Computed values

[r2SCAN] CsAlTe2 in C2 (remark: doubtful): shear sound speed (polycrystalline) = 0.936 km s⁻¹, Debye temperature from elastic constants = 86.42 K
[HSE06] V3B4 in Immm: minimum optical phonon frequency ω_min at the Γ point (imaginary modes negative) = 240.6 cm^-1
[M06-2X] HgZnS₂ in No. 31, -0.75% biaxial strain in the (001) plane: calculated band gap Eg = 3.94 eV
[r2SCAN] AuNi₂Si in No. 123: formation energy = -0.09 eV per atom
[PBEsol] V6CuPd in Pm-3: minimum optical phonon frequency ω_min at the Γ point (imaginary modes negative) = 131.6 cm^-1
[HSE06] Y2CoGa3 in Cm: atomic volume = 19.0 Å^3/atom
[LDA] VTaW₂C₄ in No. 166 (remark: doubtful: it includes the strain energy of another functional's geometry): formation energy = -0.19 eV per atom
[r²SCAN+rVV10] H₂Pb₂SOI₂ in No. 8: lattice constant a = 13.88 angstrom, cell parameter along the b axis = 4.232 angstrom, unit cell dimension c = 8.126 angstrom, mass density = 6.065 g/cm³, avg. NN distance rNN = 1.950 angstrom, conventional-cell β = 124.5 degrees
[PBEsol] C54 TiSi2 in Fddd, +1.2% uniaxial strain along [100]: minimum optical phonon frequency ω_min at the Γ point (imaginary modes negative) = 182.6 cm^-1
[r2SCAN] Al₂GaP₂Sb in No. 119: CBM effective mass = 0.35 m0
[r2SCAN] HgAg₂O₄ in No. 88: formation energy = -0.17 eV per atom
[r2SCAN] Ga₃NPAs in No. 156: calculated band gap Eg = 0.00 eV
[PET-OMAD-S (machine-learned potential)] ZnCuAgSiS₄ in No. 82: minimum optical phonon frequency ω_min at the Γ point (imaginary modes negative) = 63.98 cm^-1
[DD-RSH-CAM] ScGaWO6 in P-31c, on the lattice of ScInWO6: calculated minimum direct band gap = 4.774 eV
[mBEEF] FeB in No. 63, +2.4% biaxial strain in the (001) plane: total magnetic moment per atom = 0.97 μB per atom; vs experiment: unstrained FeB (beta-FeB type, Pnma): saturation moment per atom 0.55 μB (4 K, magnetometry)
[r2SCAN] AlCu₂Ag in No. 40: mass density = 7.963 g/cm³, avg. NN distance rNN = 2.605 angstrom, lattice constant a = 4.351 angstrom, cell parameter along the b axis = 9.386 angstrom, unit cell dimension c = 5.351 angstrom, ⟨dNN⟩ (Al site, 12-fold coordination) = 2.684 angstrom
[HSE06] Ga₂Cs₂As₂O in No. 12, +4.5% shear strain between [100] and [010] (remark: without LO-TO splitting): highest phonon wavenumber at q = 0 (without LO–TO splitting) = 648 cm^-1
[r2SCAN] Nb₆CN₅ in No. 155: electronic density of states near the Fermi level (within about 0.4 eV) = 0.321 states/eV per atom
[HSE06] NaMgAs in F-43m: calculated band gap Eg = 1.71 eV
[PBEsol] ScZnGaIn in Pmmm: incompressibility = 82 GPa
[PBEsol] Ba2SrAg in P4/mmm: electronic density of states near the Fermi level (within about 0.2 eV) = 0.989 states/eV per atom, mean carrier speed at the Fermi energy = 2.879 10⁵ m/s, Hill-averaged shear modulus GH = 9.50 GPa, Young's modulus E in the Hill approximation = 23.86 GPa, C11 = 34.26 GPa, C12 = 6.78 GPa
[SevenNet-l3i5 (machine-learned potential)] BaHBrCl in Pm, at 4 GPa: atomic volume = 24.9 Å^3/atom
[HSE06] Zn₆SSe₅ in No. 156: calculated minimum direct band gap = 2.503 eV
[HSE06] InCu₂BTe₃Se in No. 1: mean nearest-neighbour distance of Te = 2.295 angstrom
[PBEsol] AlCuIr₂ in No. 225: atomic volume = 13.1 Å^3/atom
[LDA] NaGeO₆I in No. 149 (remark: without LO-TO splitting): highest phonon wavenumber at q = 0 (without LO–TO splitting) = 676 cm^-1
[LDA] CoMoTiHf in No. 99: electronic density of states near the Fermi level (within about 0.2 eV) = 0.963 states/eV per atom, mean carrier speed at the Fermi energy = 2.856 10⁵ m/s, max. atomic spin moment ms = 0.000 μB
[HSE06] Nb₂SeS in No. 25: atomic volume = 16.4 Å^3/atom
[r2SCAN] GaIn₂Ag₃Pd₃Pt₃ in No. 35: atomic volume = 16.3 Å^3/atom
[PET-OMAD-S (machine-learned potential)] Al₃GaN₄ in No. 38, -0.5% biaxial strain in the (001) plane: strain energy Es = 0.456 meV atom⁻¹, mean in-plane normal stress in the tension-positive convention = -1.373 GPa
[r2SCAN] Nb₂ZrCN₂ in No. 139: (ρλ)_c = 21.14 10⁻¹⁶ Ω m²
[PBEsol] B2 AlPd in No. 221, +1.2% biaxial strain in the (001) plane (remark: doubtful: the k-mesh, or the interpolation on it, may be too coarse): strain energy Es = 0.857 meV atom⁻¹, mean in-plane normal stress in the tension-positive convention = 1.159 GPa